DFT results

## WCrSi4 (C2/m), (100) surface, 15.3 Å film
LDA results
remark: doubtful: it includes the strain energy of another functional's geometry
γ_surf: 2.70 J/m2

## In2GaSb3Te9, 2D sheet
GGA-PBEsol results
remark: doubtful
electron affinity: 4.66 eV

## LuF3 (P-3m1), (11-20) surface, 7.7 Å film
GGA-PBEsol results
ionization potential: 8.17 eV

## Cd2Zn2TeSe3 (R3m)
MACE-MPA-0+D3(BJ) (machine-learned potential) results
bulk modulus B: 48 GPa

## NaNbO3 (R3c), (11-20) surface, 5.4 Å film
GGA-PBE results
electron affinity: 2.17 eV

## W2Re2S4TeSe3 (Pm, monoclinic)
GGA-PBE results
remark: doubtful: it includes the strain energy of another functional's geometry
ΔHf: -0.37 eV per atom

## β-CoGa, (110) slab, 12.2 Å film
GGA-PBE results
γ_surf: 1.39 J/m2

## In (Im-3m, cubic)
GGA-PBE results
remark: doubtful
N(E) within ~0.4 eV of EF: 0.561 states/eV per atom

## SnSi2Ge3 (P3m1, trigonal), (11-20) slab, 6.1 Å film, hydrogen-capped
GGA-PBEsol results
calculated bandgap: 1.40 eV

## CdSnSb2 (R3m, rhombohedral), neutral Cd-on-Sb antisite defect (next to 3 Cd and 1 Sn), 28-atom cell, from the pure elements
GGA-PBE results
remark: doubtful: it includes the strain energy of another functional's geometry
defect formation enthalpy ΔHf: 0.65 eV

## ilmenite-type MnSnO3, Nb replacing Sn, 1 in 8
r²SCAN results
remark: doubtful
total magnetic moment per cell: 0.926 μB

## CaCl2, (111)-oriented film, about 8 Å thick, with F for the outermost Cl
PBE+D3 results
ionization potential: 6.26 eV

## SnPtS4, sheet
GGA-PBE results
electron affinity: 4.85 eV

## Mg6SbAs3 (Cm, monoclinic), neutral vacancy on the Mg sublattice (site 1 of 6), 30-atom cell, from the pure elements
r²SCAN results
defect formation enthalpy ΔHf: 2.39 eV

## α-TiNI (Pmmn, orthorhombic)
PBE+D3(BJ) results
volume: 20.4 Å³/atom
lab value: volume = 20.68 Å³/atom (diffraction)

## Ru3Ni (Pmmm, orthorhombic)
PET-OMat-S (machine-learned potential) results
lowest zone-centre optic mode frequency (negative when imaginary): 135.8 cm^-1

## brookite TiO2, (010) slab, 13.8 Å film
rSCAN results
electron affinity: 5.55 eV
lab value: TiO2 (rutile, P42/mnm): electron affinity = 3.9 eV (approximate)

## TaSTe (R3m, rhombohedral), 2D sheet, 1 layer
r²SCAN+rVV10 results
calculated bandgap: 0.00 eV

## Fe5Ni (Cmmm, orthorhombic), (010) slab, 7.8 Å film
AM05 results
remark: doubtful: it includes the strain energy of another functional's geometry
γ_surf: 3.02 J/m2

## TiSnO4 (Cmmm), (010) surface, 10.0 Å film
GGA-PBE results
ionization potential: 7.14 eV

## Ge2Y2Te5 (P-3m1, trigonal), neutral vacancy on the Te sublattice (next to 3 Y), 36-atom cell, from the pure elements
rev-vdW-DF2 results
remark: doubtful
defect formation enthalpy ΔHf: 3.38 eV

## WMo2Si6 (C222, orthorhombic)
r²SCAN results
remark: doubtful: it includes the strain energy of another functional's geometry
ΔHf: -0.37 eV per atom

## HfVO4 (Pmn21, orthorhombic)
r²SCAN results
maximum spin magnetic moment on a single atom: 1.053 μB

## MoP (P-6m2), (11-20) surface, 8.0 Å film
vdW-DF-C09 results
remark: doubtful: it includes the strain energy of another functional's geometry
γ_surf: 3.00 J/m2

## ZnCdO2 (P4/mmm), (110) surface, 4.5 Å film
r²SCAN results
electron affinity: 4.32 eV

## IrPt2PdSi4 (Pm), neutral Si vacancy (site 3 of 4), under +2% of biaxial strain in the (001) plane (on the ordered crystal's own axes), 32-atom cell
GGA-PBE results
N(E) within ~0.4 eV of EF: 0.305 states/eV per atom

## Mg6SiGe2 (Immm, orthorhombic)
LAK results
calculated width of the largest electronic gap close to EF: 0.738 eV
calculated occupied-unoccupied gap: 0.738 eV

## MoWSSe3 (P3m1, trigonal), neutral vacancy on the W sublattice, 24-atom cell
PBE+D3(BJ) results
remark: doubtful: the moment doesn't fit the electron count, so bands are partly filled on this k-mesh
total magnetic moment per cell: 0.750 μB
maximum spin magnetic moment on a single atom: 0.072 μB

## GaAlP2 (P-4m2, tetragonal), (100) slab, 17.5 Å film
GGA-PBEsol results
remark: doubtful: it includes the strain energy of another functional's geometry
γ_surf: 0.94 J/m2

## antifluorite Na2S (Fm-3m)
r²SCAN results
unit-cell edge length a: 6.518 Å
mass density: 1.872 g/cm^3
avg. NN distance rNN: 2.822 Å
minimum atomic pair distance r_min: 2.822 Å
lab value: a = 6.539 Å (antifluorite), density = 1.856 g/cm³ (cubic, 287 K)

## Mg3P2 (P-3m1, trigonal), neutral native P interstitial, 30-atom cell
LDA results
calculated occupied-unoccupied gap: 0.000 eV

## orthorhombic RuB2, (100) slab, 4.3 Å film
MACE-MPA-0 (machine-learned potential) results
γ_surf: 2.41 J/m2